DFT results

* CH7P7O4 (space group Pc), +2% biaxial strain in the (100) plane, other dimensions held: HSE06+D3 theoretical minimum direct band gap 2.135 eV, hole effective mass m$_{h}$* harmonically averaged over directions 1.406 m_e, strain energy E$_{s}$ 0.452 meV/atom, ⟨σ$_{∥}$⟩ (tension positive) 0.545 GPa
* CO2 (space group Pnma): LDA theoretical minimum direct band gap 6.423 eV
* ordered Ga$_{0.5}$Al$_{0.5}$Sb (space group Pmm2): HSE06 theoretical minimum direct band gap 1.264 eV
* SbIn$_{3}$Se$_{6}$ (space group P2$_{1}$/m), fixed SbIn$_{3}$S$_{6}$ cell: HSEsol theoretical minimum direct band gap 1.670 eV
* Ba$_{2}$Pd$_{3}$O$_{5}$ (space group Cmmm), 15 GPa: HSE06 (remark: doubtful) theoretical minimum direct band gap 1.118 eV
* NaLi2AcP2 (space group P-3m1), +1.6% uniaxial strain along [0001], other dimensions held: r2SCAN (remark: doubtful: the cell may not be fully relaxed) theoretical minimum direct band gap 1.552 eV
* LiVPb$_{2}$O$_{6}$ (space group R3): HSE06 theoretical minimum direct band gap 1.280 eV
* diboron trioxide-I, -1.5% uniaxial deformation along [0001]: LDA theoretical minimum direct band gap 6.445 eV
* ordered Cd$_{0.5}$Hg$_{0.5}$Se$_{0.75}$S$_{0.25}$ (space group Pm), fixed Mg$_{2}$Hg$_{2}$Se$_{3}$S cell: Hartree-Fock theoretical minimum direct band gap 6.840 eV
* RbKTiCl$_{6}$ (space group I-4): LAK theoretical minimum direct band gap 2.556 eV
* BaSi7P10 (space group P1), -0.8% biaxial strain in the (001) plane: PBEsol+D3 theoretical minimum direct band gap 0.727 eV
* In3ScO6 (space group R-3), +5.4% shear strain between [11-20] and [0001]: HSE06 theoretical minimum direct band gap 3.575 eV
* scheelite calcium wolframate: evGW0@r²SCAN theoretical minimum direct band gap 6.634 eV
* InGa5Te3Se3 (space group Cm), +1% biaxial strain in the (001) plane, other dimensions held: M06-SX theoretical minimum direct band gap 1.754 eV
* Cs$_{2}$InH$_{5}$ (space group P4/mmm), +2% uniaxial deformation along [110]: HSE06 theoretical minimum direct band gap 2.915 eV, hole effective mass m$_{h}$* harmonically averaged over directions 0.802 m_e, strain energy E$_{s}$ 0.339 meV/atom, uniaxial stress (tension positive) 0.297 GPa
* Ca2WSeO8 (space group P2/c), +1.5% uniaxial strain along [100]: HSE06 theoretical minimum direct band gap 5.828 eV, strain energy E$_{s}$ 0.764 meV/atom, uniaxial stress (tension positive) 1.385 GPa
* anatase (titanium(IV) oxide), shear strain of +1.12% between the [001] and [100] directions: r2SCAN theoretical minimum direct band gap 2.877 eV [observed: unstrained TiO2 (anatase, I41/amd): smallest direct gap 3.5 eV]
* Li3AgI4 (space group Amm2): HSE06 theoretical minimum direct band gap 3.957 eV, hole effective mass m$_{h}$* harmonically averaged over directions 0.823 m_e
* Na3ScCl6 (space group R3), on the lattice of Na3LuCl6: r²SCAN0 theoretical minimum direct band gap 6.930 eV
* ordered Cd$_{0.25}$Mg$_{0.75}$S$_{0.5}$Te$_{0.5}$ (space group R3m): r2SCAN theoretical minimum direct band gap 1.301 eV
* BiAs7O12 (space group P1): LDA theoretical minimum direct band gap 2.341 eV
* CaZnTi4O8 (space group Amm2): HSE06 (remark: doubtful) theoretical minimum direct band gap 1.023 eV
* MgPbZn$_{2}$Te$_{4}$ (space group Amm2): HSE06 theoretical minimum direct band gap 1.967 eV, hole effective mass m$_{h}$* harmonically averaged over directions 0.479 m_e
* Ge$_{3}$Bi$_{2}$Te$_{6}$ (space group R-3m), shear strain of +3.6% between the [1-100] and [0001] directions: r2SCAN theoretical minimum direct band gap 0.717 eV [observed: unstrained Ge3Bi2Te6 (R-3m): band gap 0.24 eV (0 K, intrinsic conductivity against temperature)]
* ordered Mg$_{0.5}$Zn$_{0.5}$S$_{0.5}$Se$_{0.5}$ (space group Pm): HSE06 theoretical minimum direct band gap 3.159 eV
* C$_{28}$H$_{26}$N$_{4}$S$_{4}$ (space group P-1), 1.5 GPa: HSE06+D3(BJ) theoretical minimum direct band gap 1.230 eV
* ordered Ga$_{0.75}$Al$_{0.25}$P$_{0.5}$Sb$_{0.25}$As$_{0.25}$ (space group P1), 4 GPa: PBEsol+D3 theoretical minimum direct band gap 0.369 eV
* CuAgSb$_{2}$S$_{4}$ (space group Pmn2$_{1}$): optB88-vdW theoretical minimum direct band gap 0.822 eV
* xenon (space group P6$_{3}$/mmc), 2 GPa: DD-RSH-CAM theoretical minimum direct band gap 9.574 eV [observed: Xe (Fm-3m) at ambient pressure: band gap 9.28 eV (experimental value quoted from Haensel et al.)]
* Sr$_{2}$RhH$_{5}$ (space group I4mm): mTASK theoretical minimum direct band gap 1.683 eV
* hexagonal chromium disilicide, +2% [11-20] uniaxial strain, lateral dimensions fixed: mBJ theoretical minimum direct band gap 0.681 eV [observed: unstrained CrSi2 (P6222): smallest direct gap 0.67 eV (optical absorption)]
* ordered TlO$_{3}$Br$_{0.5}$Cl$_{0.5}$ (space group R3m): r²SCAN0+SOC (remark: doubtful: it relaxed to a cell whose proportions differ from the given one's by over 8%) theoretical minimum direct band gap 6.485 eV